DFT results

Hf2MnRh [P4/mmm, #123], (110) face, 11.2 Å thick layer; DFT-r2SCAN; net magnetization 0.3 μ_B/atom
Ta5Mn4Fe [P4/mmm], (110) surface, 6.4 Å film; HISS (remark: doubtful: the cells may be in different spin or electronic states, so their differences needn't come from the stated change); net magnetization 0.8 μ_B/atom
Co2Cu5 [Immm, #71], (100) face, 4.9 Å thick layer; DFT-PBEsol; net magnetization 0.5 μ_B/atom
Mn2SnF6 [P-31m]; DFT (LDA); net magnetization 1.1 μ_B/atom
chromium antimony trisulfide [Pnma, #62], (001) face, 12.5 Å thick layer; DFT (LDA); net magnetization 0.6 μ_B/atom
FeCoNi3 [I4mm, #107], (110) face, 6.9 Å thick layer; r²SCAN+rVV10; net magnetization 1.4 μ_B/atom
Ni7Cu2 [P-62m, #189]; DFT-PBEsol; net magnetization 0.4 μ_B/atom
Pd3Ni [I4/mmm, #139], (100) face, 7.6 Å thick layer; DFT (LDA); net magnetization 0.4 μ_B/atom
CmPd3, (111) film, ~7 Å thick, outermost Cm replaced by Hf; DFT (LDA); net magnetization 0.6 μ_B/atom
CoNi2, (0001) film, ~12 Å thick ({111} of the parent cubic lattice), outermost Ni replaced by Fe; DFT-PBEsol; net magnetization 1.6 μ_B/atom
CoPt [I4_1/amd, #141]; MS-PBEl; net magnetization 1.1 μ_B/atom; vs measured: CoPt (CuAu type, P4/mmm): saturation moment per atom = 1 μB (0 K, ordered state)
FePt2Ga [I4/mmm, #139]; SCAN+rVV10; net magnetization 0.9 μ_B/atom
Fe2Pt2Pd5 [C2/m, #12], (010) face, 5.7 Å thick layer; DFT-PBEsol; net magnetization 1.0 μ_B/atom
Fe2CoPtNi2 [P4mm], (110) surface, 7.3 Å film; DFT-r2SCAN; net magnetization 1.6 μ_B/atom
Fe3N2 [Pnma, #62]; DFT-PBEsol; net magnetization 1.0 μ_B/atom
Cs2Rh2NiS4 [Fmmm, #69], (110) face, 7.6 Å thick layer; DFT (LDA); net magnetization 0.1 μ_B/atom
MgCoAs [Pnma, #62], (110) face, 10.1 Å thick layer; DFT-r2SCAN (remark: doubtful); net magnetization 0.2 μ_B/atom
TiVSn2S8 [P2/m, #10], sheet, 1L nanosheet; r²SCAN+D3(BJ); net magnetization 0.1 μ_B/atom
KRbMnF5 [Pmmm]; rSCAN; net magnetization 0.5 μ_B/atom
BaRhTeO6, (11-20) film, approximately 8 Å thick, indexed in the ordered unit cell, with S on the outermost O sites; HISS; net magnetization 0.0 μ_B/atom
dittmarite-type KH2MnPO5, (100) face, 8.5 Å thick layer; DFT-HSE06 (remark: not the ground state); net magnetization 0.5 μ_B/atom
V2TiO5 [Cmcm]; r²SCAN+D3(BJ)-ATM; net magnetization 0.5 μ_B/atom
ErIr2Si2 [I4/mmm, #139], (100) face, 4.0 Å thick layer; r²SCAN+SOC; net magnetization 0.6 μ_B/atom
WCoPt2 [I4/mmm, #139]; DFT-HSE06; net magnetization 0.7 μ_B/atom
Mn3FePt4Ni5 [Cm]; DFT-r2SCAN (remark: not the ground state); net magnetization 1.5 μ_B/atom
Fe4Pt3Pd2 [C2/m], (001) surface, 7.7 Å film; r²SCAN+SOC; net magnetization 1.7 μ_B/atom
HfTiCrIr [I4/mmm, #139]; WC; net magnetization 0.2 μ_B/atom
thortveitite-type cobalt(II) pyroarsenate, (110) face, 14.9 Å thick layer; HISS; net magnetization 0.5 μ_B/atom
Er [P63/mmc]; PBEsol+SOC; net magnetization 2.2 μ_B/atom; vs measured: saturation moment per atom = 9.1 μB (low-temperature saturation magnetization)
Fe2NiGa [I4/mmm, #139], (100) face, 6.9 Å thick layer; BEEF-vdW; net magnetization 1.3 μ_B/atom
Mn2CoSn [F-43m, #216], (110) face, 6.3 Å thick layer; DFT-HSE06; net magnetization 2.4 μ_B/atom
Co4PdNi3 [C2/m, #12]; DFT-r2SCAN; net magnetization 1.3 μ_B/atom